Calculated properties

Task: estimate the PBE result for monoclinic La3O6Y (Pm).
Answer: volume 16 Å³ per atom

Q: What does LDA give for monoclinic Ga2NSb (Cm)?
A: The volume is 18 Å³ per atom.

Q: What does PBE+D3(BJ) give for wurtzite AlN (P63mc)?
A: The volume is 10 Å³ per atom.
Measurements on it find a volume of 10.43 Å³/atom (diffraction).

Task: estimate the WC result for orthorhombic KNaTe (Pnma).
Answer: volume 33 Å³ per atom
Experiment gives it a volume of 33.78 Å³/atom (diffraction).

Q: What does MACE-MPA-0+D3(BJ) (machine-learned potential) give for trigonal ordered W0.5Mo0.5S1.5Se0.5 (P3m1) (at a pressure of 3 GPa)?
A: The volume is 18 Å³ per atom.

Task: estimate the r2SCAN result for cubic BiPd (Fm-3m).
Answer: volume 23 Å³ per atom
Experimentally, BiPd (P63/mmc) has a volume of 22.04 Å³/atom (diffraction).

Task: estimate the PBE result for trigonal Al3As2Sb (P3m1) (remark: doubtful).
Answer: volume 26 Å³ per atom

Task: estimate the r2SCAN result for GaB4N5 (R3m) (-1% biaxial strain in the (10-10) plane).
Answer: volume 7 Å³ per atom